Computed values

| crystal | symmetry | measured | method | mean atomic volume [A^3/atom] |
|---|---|---|---|---|
| alpha-anhydrous cadmium sulfate | - | volume 12.12 Å³/atom (diffraction) | DFT (r2SCAN) | 12.2 |
| Re₄V₃Si | No. 229 | - | DFT (r2SCAN) | 13.6 |
| CdBa₂ | No. 139 | volume 46.23 Å³/atom (diffraction) | DFT (PBE) | 47.2 |
| Mn₃NiY₄O₁₂ | No. 2 | - | r²SCAN+rVV10 | 10.9 |